Computed values

## YBr2F (space group P63/mmc)
r2SCAN+rVV10 results
heat of formation: -2.94 eV atom⁻¹

## Ir6Sn5B2 (space group P-62m)
DFT-r2SCAN results
heat of formation: -0.30 eV atom⁻¹

## BiCdSbO6 (space group P312)
r2SCAN+rVV10 results
heat of formation: -1.30 eV atom⁻¹

## Ba2CdTeO6 (space group Fm-3m)
r2SCAN+rVV10 results
heat of formation: -2.25 eV atom⁻¹

## SmPt2B2C (space group P4/mmm)
DFT-r2SCAN results
heat of formation: -0.68 eV atom⁻¹

## α-Cs2MoO4 (space group Pnma)
DFT-r2SCAN results
heat of formation: -2.29 eV atom⁻¹
expt.: formation enthalpy -1514 kJ/mol (298.15 K, solution calorimetry)

## Eu2BN2Cl (space group R-3m)
DFT-r2SCAN results
heat of formation: -1.69 eV atom⁻¹

## ordered BSe0.5S0.5 (space group P2/m)
r2SCAN+rVV10 results
heat of formation: -0.34 eV atom⁻¹

## BiRhF8 (space group P-1)
r2SCAN+rVV10 results
heat of formation: -1.90 eV atom⁻¹

## Rb2ZrO3 (space group C2/m)
DFT-r2SCAN results
heat of formation: -2.57 eV atom⁻¹

## Na5O(OH)3 (space group Cm)
DFT-r2SCAN results
heat of formation: -1.38 eV atom⁻¹

## HgSeSO7 (space group P21)
HSE06+D3 results
heat of formation: -0.80 eV atom⁻¹

## β-PdBi2
r2SCAN+rVV10 results
heat of formation: -0.17 eV atom⁻¹

## HfZr2 (space group P-6m2), spin-paired calculation
DFT-r2SCAN results
heat of formation: 0.04 eV atom⁻¹

## Sr3H4(BH4)2 (space group C2/m)
DFT-r2SCAN results
heat of formation: -0.51 eV atom⁻¹

## Ca2PCl (space group R-3m)
r2SCAN+rVV10 results
heat of formation: -1.96 eV atom⁻¹